DFT (PBEsol) run on L12-ordered CrPt3 finished: atomic volume = 14.4 Å³ per atom [experiment: volume 14.52 Å³/atom (diffraction)]
r2SCAN meta-GGA run on Cu2SiS3 (Cmc2_1), uniaxial strain ε = -1% along [100] finished: atomic volume = 17.4 Å³ per atom